Within r²SCAN, Ba$_2$SiO$_4$ [Fddd] is found to have an average volume per atom of 17.5 Å3/atom. Experiment gives Ba2SiO4 (Pnma) a volume of 15.84 Å³/atom (diffraction).
Within r²SCAN, Cu2SiO4 [I-42d] is found to have an average volume per atom of 11.2 Å3/atom.
Mg$_3$MnSe$_2$Te$_2$ [R3m] was studied in HSE06 (remark: not the ground state), where its lowest ω$_{opt}$(Γ) (< 0 if imaginary) equals 30.65 cm⁻¹.
Ti3VCN3 [P4mm] was studied in PBEsol (remark: without LO-TO splitting), where its highest optical phonon frequency at Γ equals 659 cm⁻¹.
Mn$_2$AlGe [I4mm] was studied in PET-OMat-S (machine-learned potential), where its bulk modulus B$_0$ equals 134 GPa.
Within LDA, B1 SrO (+0.8% biaxial strain in the (001) plane) is found to have an average volume per atom of 16.4 Å3/atom. When unstrained SrO (Fm-3m) is measured, the volume is 17.18 Å³/atom (diffraction).
Within PET-OMAD-S (machine-learned potential), Li$_5$NI$_2$ [Immm] is found to have a bulk modulus B$_0$ of 25 GPa.
Within PET-OMat-S (machine-learned potential), La$_3$Te$_2$S [P-3m1] is found to have a c$_{44}$ of 48.89 GPa, a Poisson's ratio ν$_H$ in the Hill approximation of 0.305, a longitudinal wave speed c$_L$ in a polycrystal of 3.879 km/s, a polycrystalline shear wave velocity of 2.055 km/s and a Debye temperature derived from elastic moduli of 217.7 K.
SSeSn3Te3Zn2 [Cm, monoclinic] was studied in optB88-vdW, where its hole conductivity effective mass (directional harmonic mean) equals 0.442 m_e.
BaMnSO [P2$_1$/m] was studied in AM05, where its net magnetization equals 0.00 μB per atom.
In$_4$BPSb$_4$ [R3m] was studied in PBEsol, where its N(E) within ~0.2 eV of E$_F$ equals 0.158 states/eV per atom.
Within r²SCAN, ordered GaP$_{0.25}$As$_{0.25}$Sb$_{0.5}$ [Pmm2] (on the lattice of In4PAsSb2) is found to have an average distance from each atom to its closest neighbor of 2.700 Å and a mean bond length between the Ga site and its 4 nearest neighbours of 2.721 Å.